cadmium gallium oxide (CdGa₂O₄) in P4̄2m, tetragonal was studied in WC, where its volume per atom equals 14.4 Å^3/atom.
Within r2SCAN, Zr₂Ti₂Ru₃N₇ in R3m, rhombohedral (-0.5% biaxial strain parallel to (0001)) is found to have a volume per atom of 10.3 Å^3/atom.
Within r2SCAN, Ta₂V₃N₅ in P6̄m2, hexagonal is found to have a volume per atom of 9.5 Å^3/atom.
Sn₅SSe₃Te in R3m, rhombohedral (at p = 2 GPa) was studied in r2SCAN, where its volume per atom equals 26.7 Å^3/atom.
Within PET-OMat-S (machine-learned potential), TaTi₅Pt₂ in P4̄m2, tetragonal is found to have a volume per atom of 16.3 Å^3/atom.
Within MEAM (force field), PtFe₁₅ in Pm3̄m, cubic (-1% [001] uniaxial strain) is found to have a volume per atom of 11.9 Å^3/atom.
UPdAu₄ in F4̄3m, cubic was studied in mBEEF, where its volume per atom equals 18.3 Å^3/atom.
When ZrGeO4 (I41/a) is measured, the volume is 10.41 Å³/atom (diffraction). zirconium orthogermanate (ZrGeO₄) in I4̄m2, tetragonal was studied in r2SCAN, where its volume per atom equals 12.4 Å^3/atom.